Computed values

Formula	Symmetry	Case	Theory	Remark	Result	lab value
chalcopyrite MgSiAs2	I-42d	+0.8% biaxial strain in the (100) plane	GGA-PBEsol	-	calculated electronic band gap 1.10 eV	unstrained MgSiAs2 (I-42d): band gap 1.83 eV
cubic TaRuAs	No. 216	keeping the VRuAs lattice	r²SCAN	-	nearest-neighbor distance averaged over all atoms 2.492 Å; mean bond length between the Ta site and its 4 nearest neighbours 2.492 Å	-
monoclinic Ga₃BN₂P₂	No. 6	-	GGA-PBEsol	-	formation enthalpy -0.33 eV per atom	-
tetragonal Zn₂YSi₂	No. 123	-	HSE	-	calculated electronic band gap 0.00 eV	-
ZnZr3Ti2	P4/mmm	-	GGA-PBEsol	-	bulk elastic modulus 104 GPa	-
hexagonal Ti₂Nb₃CN₄	No. 187	-	GGA-PBEsol	-	a 2.937 Å; lattice constant c 13.92 Å; density 7.066 g/cm³; nearest-neighbor distance averaged over all atoms 2.178 Å	-
orthorhombic Na₂PbI₄	No. 65	-	r²SCAN	-	a 9.139 Å; lattice constant b 13.03 Å; lattice constant c 4.599 Å; density 4.613 g/cm³; nearest-neighbor distance averaged over all atoms 3.244 Å	-
monoclinic NbAsP	No. 12	-	PET-OMAD-S (machine-learned potential)	without LO-TO splitting	ω_max(Γ) 359 cm^-1	-